Simulation summary

Formula, Space group, System, lab value, Theory, Volume per atom [A^3/atom]
Au2NiSn, R3m, -, -, HSE12+SOC, 18.0
CTe2, Cmce, P = 3 GPa, -, LDA, 22.5
R-Nb2O5, -, "biaxial ε∥ = -1%, (010) plane", unstrained Nb2O5 (C2/m): volume = 14.64 Å³/atom (diffraction), PBEsol, 13.7
CsCuBr2I, I4/mmm, -, -, GAM, 38.6
W3CrB4, Imm2, "ε_[100] = +1.5%, uniaxial", -, MACE-MPA-0 (machine-learned potential), 10.0
AuPd5, C2/m, P = 16 GPa, -, EAM (force field), 14.0
Ta3In2, R-3m, P = 2 GPa, -, LDA, 18.2
Au4InSb3, Cmmm, "biaxial ε∥ = +0.75%, (010) plane", -, r²SCAN, 23.3